Relaxed structures from a DFT study of interstitial Pd in BaTiO3 (R3m)

They can include metastable forms and reference structures, such as a clean host or a free molecule. Learned potentials proposed many of the starting structures, and made any amorphous part.

A periodic cell (Ba26O78PdTi26, charge +4, atomic moments summing to 1.8 μB), relaxed in r2SCAN with forces of up to 0.14 eV/Å left:
131
Lattice="-2.8399 11.4772 -4.6628 -8.5196 -1.6396 -9.3255 -5.6797 6.5584 9.3255" pbc="T T T"
Ba -11.388 9.841 -13.886
O -9.903 4.114 -11.454
O -9.972 9.056 -11.458
Ti -11.354 9.772 -10.425
O -9.929 5.741 -9.159
Ba -8.53 8.229 -9.201
O -8.486 3.3 -9.15
O -11.35 8.189 -9.147
O -12.809 10.682 -9.126
O -9.942 10.679 -9.131
O -7.147 10.682 -9.132
O -14.194 13.083 -9.136
Ti -11.438 6.584 -8.072
Ti -8.548 11.462 -8.134
Ti -8.66 1.583 -7.896
Ba -8.511 4.936 -6.865
Ba -5.711 9.843 -6.882
Ba -11.359 9.851 -6.879
O -8.51 0.026 -6.825
O -9.922 2.465 -6.824
O -7.069 2.486 -6.798
O -11.353 4.897 -6.803
O -12.773 7.376 -6.84
O -9.925 7.387 -6.803
O -7.134 7.407 -6.8
O -8.548 9.81 -6.792
O -12.799 12.292 -6.801
O -10.003 12.304 -6.778
O -5.674 4.926 -6.718
Ti -8.537 8.192 -5.815
Ti -11.372 13.127 -5.806
Ti -11.444 3.333 -5.747
Ti -5.7 3.287 -5.72
Ba -5.716 6.586 -4.556
Ba -8.526 1.644 -4.509
O -9.925 4.111 -4.468
O -8.536 6.535 -4.46
Ba -11.386 6.559 -4.525
O -12.835 8.981 -4.498
O -9.988 9.016 -4.46
O -7.092 9.047 -4.457
O -4.294 9.058 -4.466
O -11.401 11.446 -4.456
Ba -14.221 11.464 -4.541
Ba -8.538 11.473 -4.545
O -5.698 11.471 -4.464
O -9.931 13.933 -4.459
O -15.599 13.971 -4.456
O -12.825 13.954 -4.452
O -5.71 1.622 -4.434
O -7.141 4.103 -4.446
O -4.29 4.131 -4.43
Ti -8.538 4.928 -3.486
Ti -2.947 4.962 -3.471
Ti -5.693 9.837 -3.494
Ti -11.271 9.896 -3.469
Ti -14.204 14.703 -3.452
Ba -11.371 3.256 -2.222
Ba -5.718 3.274 -2.202
Ba -8.512 8.214 -2.195
Ba -2.89 8.216 -2.233
O -9.972 10.641 -2.151
Ba -11.357 13.108 -2.196
Ba -5.691 13.115 -2.211
O -4.292 0.805 -2.115
O -8.554 3.245 -2.114
O -2.936 3.216 -2.128
O -12.749 5.785 -2.115
O -9.952 5.758 -2.14
O -7.076 5.755 -2.128
O -4.27 5.753 -2.145
O -11.422 8.213 -2.113
O -5.691 8.175 -2.123
O -12.803 10.615 -2.116
O -7.13 10.684 -2.143
O -4.233 10.702 -2.127
O -14.206 13.115 -2.148
O -8.52 13.084 -2.144
O -12.763 15.59 -2.139
Ti -5.706 6.561 -1.156
Ti -2.965 1.595 -1.108
Ti -8.408 11.543 -1.118
Ti -14.355 11.587 -1.053
Ti -11.272 6.415 -1.037
Pd -12.808 9.028 -0.976
Ba -8.498 4.897 0.122
Ba -2.876 4.901 0.112
Ba -5.667 9.853 0.103
Ba -8.519 14.751 0.111
O -4.28 2.438 0.2
O -1.353 2.502 0.201
O -11.364 4.932 0.179
O -5.673 4.868 0.197
O -7.097 7.348 0.194
O -9.945 7.391 0.169
O -4.212 7.398 0.203
O -12.77 7.454 0.171
O -8.41 9.785 0.212
O -12.73 12.322 0.199
O -7.095 12.304 0.155
O -9.927 12.412 0.222
O -11.385 14.762 0.196
Ba -10.905 10.083 0.483
Ti -5.708 3.277 1.186
Ti -11.374 13.193 1.207
Ti -5.64 13.155 1.194
Ti -8.382 8.181 1.259
Ba -5.681 6.54 2.45
O -7.124 4.088 2.52
O -4.216 4.108 2.53
O -8.516 6.519 2.512
Ba -11.343 6.576 2.466
O -7.082 8.972 2.489
O -5.684 11.422 2.503
Ba -8.473 11.514 2.487
O -7.137 13.943 2.536
O -9.932 13.989 2.539
O -8.505 16.379 2.514
O -9.944 9.037 2.621
Ti -8.527 4.895 3.508
Ti -5.645 9.896 3.535
Ti -8.532 14.765 3.511
Ba -8.579 8.165 4.745
O -7.082 5.7 4.848
O -4.25 5.71 4.836
O -5.692 8.062 4.792
O -7.195 10.673 4.762
O -8.55 13.107 4.864
Ti -5.746 6.496 5.864
Ba -6.107 9.595 6.781
O -7.177 7.308 7.163

A periodic cell (Ba26O78PdTi26), relaxed in r2SCAN with forces of up to 0.15 eV/Å left:
131
Lattice="-2.8399 11.4772 -4.6628 -8.5196 -1.6396 -9.3255 -5.6797 6.5584 9.3255" pbc="T T T"
O -9.922 4.092 -11.558
O -9.964 8.993 -11.541
Ti -11.378 9.804 -10.579
O -8.518 3.289 -9.252
Ba -8.52 8.183 -9.31
O -10.016 5.778 -9.213
O -11.395 8.176 -9.215
O -12.82 10.654 -9.216
O -9.902 10.691 -9.227
O -7.123 10.675 -9.205
O -14.206 13.078 -9.211
Ti -8.488 1.603 -8.245
Ti -11.432 6.592 -8.244
Ti -8.488 11.394 -8.155
Pd -6.764 3.586 -7.313
O -8.678 -0.215 -6.981
Ba -11.362 9.845 -6.999
Ba -5.647 9.83 -6.97
O -10.028 2.483 -6.905
O -11.445 4.886 -6.863
Ba -8.845 5.148 -6.894
O -12.803 7.394 -6.896
O -7.166 7.442 -6.899
O -9.951 7.485 -6.866
O -8.513 9.868 -6.898
O -12.757 12.302 -6.878
O -9.961 12.315 -6.877
O -7.375 1.787 -6.802
Ti -11.386 3.242 -5.888
Ti -8.487 8.241 -5.864
Ti -11.34 13.113 -5.884
Ti -5.393 3.17 -5.497
Ba -17.018 16.371 -4.651
Ba -8.557 1.617 -4.592
Ba -11.367 6.559 -4.629
Ba -5.669 6.573 -4.635
O -12.738 9.032 -4.579
O -9.94 9.047 -4.577
O -7.091 9.026 -4.565
O -4.275 9.011 -4.56
O -11.352 11.449 -4.575
Ba -14.173 11.481 -4.646
Ba -8.487 11.493 -4.638
O -15.579 13.938 -4.552
O -5.625 1.644 -4.487
O -9.894 4.109 -4.546
O -7.06 4.095 -4.486
O -4.192 4.129 -4.484
O -8.514 6.532 -4.547
O -5.665 11.425 -4.546
O -12.797 13.939 -4.546
O -9.917 13.943 -4.544
Ti -11.33 9.833 -3.626
Ti -14.191 14.718 -3.55
Ti -8.48 4.894 -3.545
Ti -2.709 4.964 -3.472
Ti -5.637 9.842 -3.547
Ba -11.334 3.258 -2.31
O -11.328 8.114 -2.295
Ba -14.157 8.18 -2.31
Ba -8.486 8.173 -2.323
Ba -2.825 8.188 -2.314
O -9.861 10.684 -2.297
Ba -11.343 13.111 -2.32
Ba -5.68 13.108 -2.323
O -4.224 0.819 -2.217
O -8.512 3.246 -2.211
Ba -5.65 3.27 -2.204
O -2.816 3.251 -2.222
O -12.728 5.711 -2.24
O -9.938 5.725 -2.212
O -7.074 5.737 -2.203
O -4.267 5.75 -2.201
O -5.701 8.14 -2.226
O -4.278 10.559 -2.217
O -12.792 10.668 -2.246
O -7.105 10.666 -2.222
O -14.198 13.073 -2.225
O -8.498 13.092 -2.224
O -12.748 15.565 -2.22
Ti -2.779 1.655 -1.208
Ti -11.344 6.495 -1.236
Ti -5.671 6.55 -1.23
Ti -14.121 11.458 -1.178
Ti -8.472 11.495 -1.244
Ba -11.157 9.743 -0.284
Ba -8.51 4.907 0.034
Ba -2.824 4.918 0.036
O -12.814 7.365 0.021
Ba -5.712 9.827 0.016
Ba -8.522 14.744 0.029
O -1.458 2.43 0.064
O -4.286 2.473 0.122
O -11.349 4.881 0.102
O -5.671 4.885 0.128
O -9.906 7.38 0.121
O -7.12 7.378 0.128
O -4.272 7.403 0.103
O -8.506 9.794 0.123
O -12.784 12.319 0.071
O -9.963 12.317 0.053
O -7.088 12.301 0.106
O -11.357 14.781 0.087
Ti -5.665 3.279 1.123
Ti -8.5 8.152 1.139
Ti -11.335 13.063 1.107
Ti -5.679 13.103 1.106
Ba -11.318 6.491 2.345
Ba -8.502 11.469 2.346
O -7.118 4.096 2.442
O -8.508 6.527 2.449
Ba -5.688 6.545 2.362
O -5.68 11.447 2.44
O -11.209 11.739 2.441
O -7.108 13.938 2.442
O -9.88 14.005 2.411
O -8.483 16.375 2.447
O -4.27 4.092 2.453
O -7.057 9.022 2.457
O -9.886 9.013 2.556
Ti -5.671 9.829 3.431
Ti -8.504 14.746 3.428
Ti -8.507 4.851 3.46
Ba -8.412 8.13 4.739
O -7.049 5.742 4.779
O -4.271 5.725 4.787
O -5.645 8.164 4.78
O -7.096 10.67 4.786
O -8.497 13.081 4.78
Ti -5.643 6.523 5.779
O -7.096 7.377 7.106

A periodic cell (Ba12O36PdTi12), relaxed in r2SCAN with forces of up to 0.22 eV/Å left:
61
Lattice="-5.6797 6.5584 -4.6628 2.8399 8.198 4.6628 5.6797 6.5584 -4.6628" pbc="T T T"
Ba 0.013 9.821 -6.98
O 0.01 14.673 -6.963
O -2.822 9.768 -6.906
O 2.837 9.829 -6.91
O -1.4 12.264 -6.938
O 1.39 12.279 -6.95
Ti -0.016 13.104 -5.948
Ti -2.732 8.217 -5.781
O 4.309 8.948 -4.667
Ba -2.821 11.479 -4.661
Ba 2.826 11.524 -4.727
O -2.841 6.507 -4.576
O 2.86 6.489 -4.593
Ba 0.034 6.561 -4.646
O -4.21 8.936 -4.641
O -1.439 8.971 -4.61
O 1.434 9.033 -4.576
O -0.025 11.42 -4.608
O -1.422 13.916 -4.615
O 1.472 13.899 -4.578
O 4.254 13.928 -4.583
O 1.41 18.824 -4.582
O 2.854 16.331 -4.54
Ba 0.111 16.147 -4.302
Ti 5.732 9.72 -3.758
Ti 0.062 9.902 -3.499
Ti 2.878 14.713 -3.543
O 3.465 10.498 -2.52
Ba 5.784 13.455 -2.444
O -1.396 5.727 -2.269
O 1.395 5.699 -2.287
O -0.006 8.127 -2.263
Ba 2.814 8.093 -2.322
Ba -2.819 8.177 -2.303
O -4.117 10.587 -2.292
O -1.488 10.632 -2.275
O -2.846 13.065 -2.254
Ba -0.027 13.113 -2.319
O -1.443 15.516 -2.278
O 1.136 10.698 -2.218
O 2.829 13.114 -2.231
O 1.445 15.528 -2.184
O 4.285 15.608 -2.239
Pd 5.224 10.956 -1.8
Ti 0.028 6.523 -1.272
Ti -2.819 11.457 -1.243
Ti 2.768 11.528 -1.19
Ti 5.683 16.467 -1.219
O 0.029 4.817 0.01
O 1.464 7.368 0.033
Ba -0.016 9.827 0.002
Ba -2.827 14.7 -0.041
O 2.841 9.8 0.066
O -1.394 12.28 0.072
O 1.372 12.289 0.087
O 4.276 12.268 0.05
Ti 2.899 8.237 1.089
Ti -0.014 13.117 1.098
Ti 5.709 13.075 1.058
Ba 2.873 11.452 2.281
O 1.415 9.092 2.378

A periodic cell (Ba26O78PdTi26), relaxed in r2SCAN with forces of up to 0.10 eV/Å left:
131
Lattice="-2.8399 11.4772 -4.6628 -8.5196 -1.6396 -9.3255 -5.6797 6.5584 9.3255" pbc="T T T"
O -10.058 9.022 -11.585
O -9.931 4.112 -11.539
Ti -11.37 9.842 -10.572
Ba -8.526 -1.628 -9.311
Ba -8.528 8.196 -9.297
O -8.531 3.259 -9.219
O -9.958 5.763 -9.215
O -11.351 8.189 -9.223
O -12.788 10.669 -9.203
O -9.923 10.674 -9.238
O -7.152 10.671 -9.216
O -14.179 13.084 -9.174
Ti -8.538 1.648 -8.234
Ti -11.314 6.593 -8.23
Ti -8.547 11.491 -8.235
Ba -8.506 4.927 -6.99
Ba -11.339 9.848 -6.976
Ba -5.663 9.824 -6.966
O -8.54 -0.015 -6.89
O -9.914 2.501 -6.871
O -7.072 2.479 -6.896
O -11.352 4.929 -6.88
O -5.694 4.885 -6.89
O -9.922 7.395 -6.896
O -7.141 7.383 -6.888
O -12.78 7.488 -6.877
O -8.524 9.804 -6.892
O -12.75 12.308 -6.881
O -9.967 12.301 -6.921
Ti -11.316 3.318 -5.881
Ti -5.688 3.289 -5.916
Ti -8.508 8.195 -5.897
Ti -11.352 13.129 -5.906
Ba -8.518 1.65 -4.659
Ba -5.672 6.567 -4.656
Ba -8.515 11.424 -4.675
O -9.894 13.874 -4.659
O -5.684 1.614 -4.573
O -9.914 4.123 -4.55
O -7.126 4.119 -4.566
O -4.221 4.12 -4.564
O -8.526 6.538 -4.565
Ba -11.357 6.577 -4.647
O -9.974 9.025 -4.558
O -7.086 9.023 -4.56
O -11.36 11.445 -4.557
O -5.677 11.435 -4.569
Ba -14.186 11.524 -4.61
O -15.669 13.93 -4.566
O -12.773 9.046 -4.55
O -4.291 9.023 -4.536
O -12.799 13.979 -4.541
Ti -8.514 4.934 -3.577
Ti -11.356 9.84 -3.561
Ti -5.688 9.849 -3.551
Ti -2.834 4.936 -3.545
Ti -14.137 14.837 -3.485
Ba -5.674 3.284 -2.393
O -4.231 0.824 -2.257
Ba -11.353 3.289 -2.287
Ba -14.205 8.207 -2.311
Ba -8.523 8.201 -2.318
Ba -2.844 8.209 -2.29
Ba -11.387 13.053 -2.287
O -8.507 13.053 -2.288
Ba -5.676 13.12 -2.306
O -8.521 3.255 -2.235
O -2.829 3.252 -2.246
O -12.777 5.756 -2.247
O -9.986 5.767 -2.244
O -7.082 5.759 -2.247
O -4.28 5.753 -2.239
O -11.377 8.179 -2.234
O -5.685 8.166 -2.227
O -12.816 10.657 -2.224
O -9.924 10.656 -2.232
O -7.13 10.653 -2.231
O -4.284 10.679 -2.215
O -14.222 13.08 -2.226
O -13.074 15.648 -2.197
Ti -2.831 1.625 -1.275
Ti -5.676 6.551 -1.254
Ti -8.529 11.486 -1.253
Ti -11.386 6.564 -1.246
Ti -14.192 11.484 -1.223
O -4.201 2.403 0.023
O -5.661 4.841 0.016
Ba -2.832 4.936 0.02
Ba -8.538 4.972 -0.039
Ba -11.374 9.855 0.009
Ba -5.691 9.869 -0.002
O -1.393 2.476 0.099
O -11.399 4.907 0.074
O -12.811 7.402 0.095
O -9.934 7.405 0.094
O -7.139 7.411 0.096
O -4.218 7.417 0.088
O -8.535 9.82 0.099
O -12.771 12.303 0.102
O -9.962 12.3 0.097
O -7.051 12.29 0.126
O -11.388 14.734 0.125
Ba -8.448 14.539 0.404
Ti -5.633 3.156 0.883
Ti -8.563 8.222 1.084
Ti -11.345 13.147 1.125
Ti -5.622 13.113 1.123
O -7.871 3.982 2.197
Ba -5.635 6.938 2.247
Ba -11.399 6.593 2.332
O -4.055 4.074 2.399
O -9.965 9.047 2.42
O -7.077 9.119 2.447
Ba -8.529 11.481 2.374
O -8.561 6.59 2.453
O -5.661 11.509 2.46
O -9.981 13.909 2.452
O -7.106 13.931 2.533
O -8.528 16.352 2.462
Pd -6.066 4.394 2.848
Ti -8.585 5.017 3.504
Ti -5.674 9.947 3.462
Ti -8.453 14.807 3.586
O -7.095 5.744 4.743
Ba -8.515 8.23 4.669
O -4.268 5.746 4.78
O -5.678 8.171 4.765
O -7.1 10.702 4.771
O -8.53 13.098 4.798
Ti -5.66 6.563 5.742
O -7.113 7.375 7.074

A periodic cell (Ba12O36PdTi12, charge +1, atomic moments summing to 1 μB), relaxed in r2SCAN with forces of up to 0.16 eV/Å left:
61
Lattice="-5.6797 6.5584 -4.6628 2.8399 8.198 4.6628 5.6797 6.5584 -4.6628" pbc="T T T"
O 1.392 12.298 -6.953
O -2.819 9.799 -6.889
O 2.853 9.817 -6.906
O -1.417 12.295 -6.852
O 1.475 17.196 -6.896
O 0.003 14.723 -6.847
Ti 0.045 13.074 -5.902
Ba 2.905 11.441 -4.683
Ba -2.801 11.452 -4.652
O 2.737 6.497 -4.557
O -4.293 9.015 -4.556
O -1.382 8.999 -4.598
O 1.405 8.974 -4.61
O 0.05 11.365 -4.643
O 1.542 13.926 -4.646
O 4.301 13.955 -4.595
Ba 0.054 16.34 -4.64
O 2.867 16.353 -4.605
O -2.698 6.579 -4.485
O 4.256 9.112 -4.544
O -1.397 13.917 -4.528
Ba 5.269 6.781 -4.366
Ti 0.024 9.722 -3.603
Ti 5.727 9.875 -3.553
Ti 2.95 14.753 -3.604
Ba 0.431 12.858 -2.628
O 0.018 8.146 -2.28
Ba -2.828 8.167 -2.333
Ba 2.833 8.178 -2.297
O 1.55 10.577 -2.258
O -1.408 10.662 -2.264
Ba 5.73 13.115 -2.31
O 1.4 15.554 -2.256
O 4.273 15.591 -2.293
Ba 2.837 18.036 -2.341
O -1.379 5.698 -2.226
O 1.396 5.708 -2.231
O 4.326 10.645 -2.213
O 2.967 13.044 -2.248
Ti 5.639 16.4 -1.273
Ti 0.032 6.518 -1.248
Ti -2.792 11.4 -1.237
Ti 2.961 11.396 -1.22
Ti 0.06 16.375 -1.241
Pd -1.34 13.887 -1.061
Ba 0.069 9.816 -0.029
Ba 2.863 14.693 -0.02
O 0.038 4.914 0.109
O 1.48 7.384 0.067
O 2.874 9.787 0.082
O 4.277 12.234 0.114
O 1.403 12.292 0.081
O 7.066 12.318 0.108
O -1.383 12.143 0.163
Ti 2.882 8.15 1.077
Ti 5.653 13.041 1.11
Ti 0.069 13.062 1.124
O 2.785 6.492 2.371
O 4.281 9.091 2.374
Ba 2.853 11.428 2.361
O 1.373 9.035 2.454

A periodic cell (Ba26O78PdTi26, charge +1, atomic moments summing to 1 μB), relaxed in r2SCAN:
131
Lattice="-2.8399 11.4772 -4.6628 -8.5196 -1.6396 -9.3255 -5.6797 6.5584 9.3255" pbc="T T T"
O -9.912 4.102 -11.557
O -9.94 9.042 -11.563
Ti -11.336 9.784 -10.56
O -11.364 8.169 -9.252
Ba -8.488 8.183 -9.328
O -8.523 3.25 -9.236
O -9.956 5.751 -9.229
O -12.825 10.701 -9.202
O -7.129 10.677 -9.22
O -9.915 10.534 -9.127
Ti -8.503 1.628 -8.258
Ti -11.344 6.552 -8.255
Ti -8.46 11.439 -8.176
O -8.585 -0.051 -6.95
Ba -8.52 4.914 -6.979
Ba -11.369 9.848 -6.977
Ba -5.651 9.827 -6.978
O -9.986 2.492 -6.858
O -7.088 2.554 -6.948
O -11.372 4.915 -6.918
O -5.665 4.898 -6.881
O -12.808 7.402 -6.906
O -9.907 7.41 -6.909
O -7.118 7.397 -6.898
O -8.488 9.836 -6.883
O -9.983 12.318 -6.877
O -12.786 12.308 -6.818
Ti -11.403 3.313 -5.935
Ti -5.634 3.292 -5.892
Ti -8.507 8.199 -5.916
Ti -11.346 13.095 -5.831
Pd -7.04 0.791 -5.711
Ba -11.361 6.575 -4.684
Ba -5.669 6.566 -4.656
Ba -17.015 16.389 -4.653
O -4.244 4.125 -4.582
O -8.502 6.58 -4.574
O -12.759 9.033 -4.571
O -9.958 9.037 -4.569
O -7.054 9.043 -4.569
O -4.264 9.03 -4.563
Ba -14.203 11.444 -4.649
Ba -8.503 11.473 -4.642
O -5.652 11.458 -4.555
O -15.585 13.913 -4.559
O -5.564 1.685 -4.459
O -7.161 4.124 -4.545
O -9.966 4.218 -4.542
O -11.346 11.45 -4.542
O -12.785 13.898 -4.525
O -9.908 13.936 -4.539
Ba -8.931 1.881 -4.324
Ti -2.839 4.908 -3.576
Ti -8.508 5.003 -3.568
Ti -11.349 9.826 -3.576
Ti -5.665 9.841 -3.582
Ti -14.182 14.663 -3.581
Ba -11.403 3.296 -2.288
Ba -5.695 3.282 -2.313
O -12.751 5.761 -2.26
O -9.947 5.785 -2.256
Ba -14.202 8.194 -2.336
O -11.364 8.181 -2.256
Ba -8.497 8.223 -2.333
Ba -2.831 8.178 -2.333
Ba -11.338 13.087 -2.301
Ba -5.663 13.122 -2.309
O -4.232 0.8 -2.214
O -2.848 3.24 -2.241
O -8.544 3.271 -2.152
O -4.278 5.742 -2.237
O -7.078 5.772 -2.241
O -5.66 8.169 -2.241
O -12.8 10.662 -2.225
O -9.902 10.658 -2.225
O -7.103 10.67 -2.232
O -4.213 10.656 -2.221
O -14.2 13.084 -2.233
O -8.5 13.083 -2.225
O -12.675 15.528 -2.228
Ti -11.345 6.568 -1.305
Ti -5.654 6.567 -1.252
Ti -2.826 1.634 -1.243
Ti -14.191 11.45 -1.239
Ti -8.501 11.474 -1.249
O -11.329 4.81 0.016
Ba -8.459 4.892 -0.025
Ba -2.832 4.909 -0.005
O -9.833 7.419 0.014
Ba -11.34 9.825 0.011
Ba -5.649 9.843 -0.005
Ba -8.506 14.74 0.023
O -4.268 2.465 0.1
O -1.385 2.483 0.084
O -5.675 4.884 0.094
O -12.777 7.384 0.1
O -7.073 7.408 0.084
O -4.222 7.387 0.082
O -8.485 9.823 0.099
O -12.746 12.3 0.108
O -9.959 12.3 0.107
O -7.096 12.283 0.108
O -11.336 14.728 0.107
O -5.787 14.727 0.129
Ti -5.653 3.272 1.089
Ti -8.435 8.23 1.059
Ti -11.348 13.095 1.095
Ti -5.733 13.07 1.114
Ba -10.964 6.331 2.016
Ba -5.667 6.565 2.322
Ba -8.522 11.47 2.348
O -7.068 4.082 2.445
O -4.245 4.124 2.411
O -8.424 6.494 2.425
O -9.97 9.018 2.427
O -7.078 9.029 2.412
O -5.697 11.447 2.429
O -9.917 13.944 2.437
O -7.14 13.922 2.449
O -8.505 16.365 2.435
Ti -8.423 4.859 3.441
Ti -5.67 9.828 3.419
Ti -8.525 14.741 3.424
O -4.296 5.764 4.745
Ba -8.504 8.179 4.656
O -5.684 8.173 4.747
O -7.072 5.732 4.768
O -7.131 10.659 4.759
O -8.522 13.081 4.769
Ti -5.671 6.56 5.744
O -7.115 7.388 7.091

A periodic cell (Ba12O36PdTi12, charge +2), relaxed in r2SCAN:
61
Lattice="-5.6797 6.5584 -4.6628 2.8399 8.198 4.6628 5.6797 6.5584 -4.6628" pbc="T T T"
Ba 0.019 13.079 -9.269
O -2.863 9.851 -6.87
O -1.451 12.311 -6.867
O 1.363 12.317 -6.898
O -0.042 14.735 -6.874
O 1.373 17.243 -6.824
Ti 0.076 13.147 -5.856
Pd -1.411 10.65 -5.719
Ba 0.028 6.569 -4.664
Ba 2.813 11.433 -4.658
O -2.832 6.575 -4.593
O -1.438 9.006 -4.565
O 1.362 9.038 -4.558
O 1.402 13.916 -4.583
O 4.194 13.925 -4.594
O 2.838 16.296 -4.616
Ba 0.007 16.396 -4.616
O 2.848 6.533 -4.543
O 4.228 8.992 -4.525
O -0.008 11.488 -4.547
O 1.402 18.86 -4.507
Ti 2.842 14.674 -3.572
Ti 5.609 9.782 -3.528
Ti 0.086 9.778 -3.432
Ba 3.241 17.795 -2.606
Ba 0.028 3.297 -2.276
O -1.447 5.784 -2.272
Ba -2.867 8.238 -2.336
O -0.049 8.219 -2.259
Ba 2.822 8.153 -2.26
Ba -0.04 13.091 -2.321
O 2.814 13.084 -2.256
Ba 5.622 13.133 -2.275
O -2.745 3.25 -2.245
O 1.323 5.788 -2.187
O 1.392 10.645 -2.246
O -1.497 10.687 -2.249
O 4.185 10.657 -2.206
O -2.881 13.117 -2.155
O 4.349 15.519 -2.232
O -1.4 15.612 -2.215
O 1.391 15.589 -2.249
Ti -0.091 6.543 -1.237
Ti -2.847 11.462 -1.217
Ti 2.866 11.477 -1.205
Ti 0.022 16.276 -1.195
Ti 5.771 16.344 -1.189
Ba 0.027 9.815 0.005
O 1.322 2.514 0.143
O -0.154 4.915 0.107
O 4.178 7.419 0.135
O 1.372 7.506 0.144
O 2.824 9.873 0.118
O -1.325 12.328 0.051
O 1.421 12.343 0.082
O 4.276 12.314 0.092
Ba 2.379 5.173 0.344
Ti 2.844 8.271 1.123
Ti 0.081 13.105 1.089
Ti 5.693 13.099 1.089
O 1.442 9.041 2.482

A periodic cell (Ba12O36PdTi12, charge +4, net moment 2 μB), relaxed in HSE06:
61
Lattice="-5.6797 6.5584 -4.6628 2.8399 8.198 4.6628 5.6797 6.5584 -4.6628" pbc="T T T"
Ba -0.042 9.856 -6.969
O -2.863 9.79 -6.909
O -1.322 12.245 -6.895
O 0.093 14.716 -6.906
O 2.809 9.799 -6.778
O 1.439 12.323 -6.838
Ti 0.113 13.061 -5.907
Ba -0.019 16.349 -4.678
O 2.846 6.431 -4.571
Ba 0.018 6.574 -4.638
O -1.411 9.042 -4.579
O 4.372 9.05 -4.57
Ba 2.858 11.425 -4.623
O 2.69 16.38 -4.565
O -2.845 6.583 -4.545
O 0.01 11.461 -4.542
O 1.394 13.914 -4.53
O 4.157 14.002 -4.53
O 1.367 9.038 -4.429
Ti -0.055 9.865 -3.653
Ti 5.775 9.781 -3.604
Ti 2.755 14.695 -3.589
Ba 3.261 7.944 -2.604
Ba -2.826 8.2 -2.304
O 7.088 10.704 -2.266
Ba 0.003 13.083 -2.269
Ba 5.661 13.176 -2.349
O -1.449 15.561 -2.256
O -1.404 5.775 -2.216
O 1.35 5.786 -2.211
O -1.507 10.695 -2.185
O 4.146 10.7 -2.196
O 2.794 13.1 -2.214
O 1.336 15.589 -2.209
O 0.03 8.255 -2.144
O 1.382 10.597 -2.126
O 4.244 15.614 -2.132
Ti -2.937 11.422 -1.279
Ti 0.049 16.414 -1.259
Ti -0.027 6.337 -1.176
Ti 2.983 11.613 -1.163
Ti 5.687 16.376 -1.236
Pd 1.401 9.016 -1.044
Ba 2.861 4.935 -0.035
Ba -2.796 14.72 -0.002
O 1.41 2.512 0.091
O 0.006 4.934 0.079
O 4.166 7.415 0.135
O 1.388 7.451 0.063
O 2.743 9.802 0.08
O 1.34 12.335 0.125
O 4.239 12.276 0.093
O 7.029 12.279 0.072
O -1.437 12.44 0.156
Ba -0.501 10.127 0.389
Ti 5.732 13.041 1.057
Ti 0.012 13.216 1.067
Ti 2.986 8.101 1.303
Ba 2.79 11.429 2.331
O 2.789 6.562 2.395
O 1.348 9.04 2.442

A periodic cell (Ba12O36PdTi12, charge +3, net moment 1 μB), relaxed in HSE06:
61
Lattice="-5.6797 6.5584 -4.6628 2.8399 8.198 4.6628 5.6797 6.5584 -4.6628" pbc="T T T"
O -2.701 9.831 -6.895
O 2.886 9.817 -6.945
O -1.366 12.339 -6.893
O 1.424 12.311 -6.933
O -0.019 14.723 -6.842
Ti -0.04 13.127 -5.939
Ba 2.844 11.463 -4.686
O -2.817 6.539 -4.582
O 2.856 6.587 -4.578
O -1.366 9.002 -4.581
O 1.419 9.021 -4.602
O -0.004 11.408 -4.582
Ba -2.802 11.461 -4.628
O 4.127 13.932 -4.564
O 2.718 16.362 -4.585
O 4.291 9.076 -4.512
O 1.381 13.916 -4.544
O -4.299 9.074 -4.437
Ti -0.014 9.821 -3.669
Ti 2.705 14.683 -3.606
Ti 5.619 9.849 -3.521
Ba -2.911 8.188 -2.37
Ba 5.595 13.122 -2.352
Ba 2.843 18.014 -2.361
O -0.036 8.121 -2.292
Ba 2.801 8.187 -2.288
O -1.582 10.715 -2.293
Ba -0.063 13.061 -2.325
O -1.362 5.72 -2.216
O 1.43 5.824 -2.177
O 1.407 10.651 -2.232
O 4.178 10.674 -2.174
O 7.045 10.73 -2.17
O 2.782 13.085 -2.242
O 1.421 15.548 -2.229
O -1.327 15.644 -2.188
O 4.315 15.615 -2.189
Ba 0.472 3.487 -1.947
Ti -0.037 6.542 -1.279
Ti 2.759 11.484 -1.33
Ti 0.097 16.32 -1.265
Ti -2.975 11.449 -1.249
Ti 5.556 16.245 -1.065
Ba -0.447 9.626 -0.332
Ba -0.009 0.068 -0.006
Ba 5.606 9.825 0.028
O 4.181 7.4 0.116
O 1.425 7.451 0.134
O -1.381 12.341 0.113
O 1.399 12.293 0.101
O 7.102 12.367 0.083
Ba 2.825 14.679 0.051
O -0.01 4.923 0.168
O 2.747 9.898 0.183
O 4.357 12.354 0.172
Ti 5.743 13.057 1.088
Ti -0.13 13.21 1.083
Ti 2.789 8.017 1.163
Pd 1.376 10.67 1.272
O 2.783 6.59 2.413
O 1.418 9.067 2.464
